At the DFT (r2SCAN) level, neutral Bi on the Y site in Y<sub>4</sub>Bi<sub>3</sub> [#220] (28-atom cell) shows a mean radial shift ⟨Δr⟩ of the defect's first neighbours (negative if inward) of 0.036 angstrom and a max. displacement of host atoms of 0.378 angstrom.
According to HSE06+D3, Zr2S3OI4 [P1] has a computed electronic band gap of 2.61 eV.
According to PBEsol+D3(BJ), magnesium iodide [#156] (remark: doubtful) has an effective mass of electrons of 0.63 m_0.
At the hybrid DFT (HSE06) level, In substituting for Hf in MgSc2HfO6 [R3] (1 in 4) shows a computed widest DOS gap near the Fermi level E<sub>F</sub> of 5.756 eV, a computed energy gap between occupied and unoccupied states of 0.368 eV, a net spin magnetization integrated over the cell of 1 Bohr magnetons and a maximum spin magnetic moment on a single atom of 0.202 Bohr magnetons.
According to vdW-DF2, an In dopant on a Ge site in BaNiGe [#62] (1 in 8) (remark: doubtful: it includes the strain energy of another functional's geometry) has a substitutional energy of 0.75 eV.
According to HISS, a neutral Cu-site vacancy (site 2 of 2) in Cu<sub>6</sub>Zn<sub>6</sub>In [#12] (26-atom cell) has a N(E) within ~0.4 eV of E<sub>F</sub> of 0.202 states/eV per atom.
At the DFT-PBEsol level, a (11-20) slab of AlBNP [#156] (6.3 Å film) shows an ionization energy of 5.31 eV.
According to hybrid DFT (HSE06), a Se dopant on a Te site in Rb<sub>2</sub>ZnTe<sub>2</sub> [#72] (1 in 12) has a substitutional energy of -0.30 eV.
At the DFT-PBEsol level, a (110) slab of CuSnSbSe<sub>3</sub> [#11] (10.7 Å film) shows a mean NN distance of 2.545 angstrom, a geometric slab thickness excluding atomic radii of 9.592 angstrom and a shortest interatomic distance d<sub>min</sub> of 2.347 angstrom.
At the DFT (r2SCAN) level, La<sub>6</sub>AgAu<sub>3</sub> [#38] shows a B<sub>0</sub> of 39 GPa.
At the PBEsol+DMFT level, HfNb<sub>2</sub>Se<sub>6</sub> [#12] shows a maximum PM-phase persistent d-shell moment of 0.226 Bohr magnetons, a largest instantaneous d-shell magnetic moment of 1.712 Bohr magnetons and a quasiparticle mass renormalisation of 1.146.
At the DFT (LDA) level, a neutral Sb vacancy in Ga3AlP3Sb [R3m] (32-atom cell, from the pure elements) (remark: doubtful: it includes the strain energy of another functional's geometry) shows an energy of formation of 2.24 eV.
According to hybrid DFT (HSE06), an Ir dopant on a Cu site in copper aluminum telluride [#122] (1 in 8) has a computed widest DOS gap near the Fermi level E<sub>F</sub> of 0.987 eV and a computed energy gap between occupied and unoccupied states of 0.000 eV. Experimentally, undoped CuAlTe2 (I-42d) has a band gap of 2.06 eV.
According to rVV10, an atomically thin sheet of orthorhombic tungsten telluride (1 layer) has an energy of cleavage of 0.43 J m⁻².
At the DFT-PBEsol level, MnAu<sub>4</sub>Ag [#123] (remark: not the ground state) shows an average volume per atom of 16.6 Å3/atom.
According to MS-B86bl, a (100) slab of In<sub>2</sub>AlAsSb<sub>2</sub> [#119] (6.6 Å film) has a conduction band minimum below the vacuum level of 4.46 eV.
At the DFT (LDA) level, a (10-10) slab of TiPo [#194] (9.7 Å film) shows a N(E) within ~0.2 eV of E<sub>F</sub> of 1.358 states/eV per atom.
At the rMS-RPBEl level, an Al dopant on a Ge site (next to 6 Cu and 3 Rh) in CuRhGe [#189] (1 in 9) shows a N(E) within ~0.4 eV of E<sub>F</sub> of 0.332 states/eV per atom.
According to r²SCAN-L, CdSn<sub>7</sub>O<sub>8</sub> [#25] has a N(E) within ~0.4 eV of E<sub>F</sub> of 0.101 states/eV per atom.
At the HSE12+SOC level, the (010) surface of SrHOI [Pnma] (6.3 Å film) shows an ionization energy of 5.89 eV.
At the DFT (LDA) level, a (110) slab of Pd<sub>3</sub>Se [#82] (14.3 Å film) shows a computed electronic band gap of 0.00 eV.
According to DFT-PBEsol, an Y dopant on a Hf site in half-Heusler HfIrSb (1 in 16) has a substitutional energy of 0.24 eV.
At the optB88-vdW level, Ag2In3 [C2/m] (remark: doubtful: it relaxed to a cell whose proportions differ from the given one's by over 8%) shows a N(E) within ~0.2 eV of E<sub>F</sub> of 0.374 states/eV per atom.
According to DFT-PBEsol, a neutral Se-site vacancy (site 1 of 2) in Zn<sub>6</sub>SSe<sub>2</sub>Te<sub>3</sub> [#6] (24-atom cell) has a computed widest DOS gap near the Fermi level E<sub>F</sub> of 1.095 eV and a computed energy gap between occupied and unoccupied states of 1.095 eV.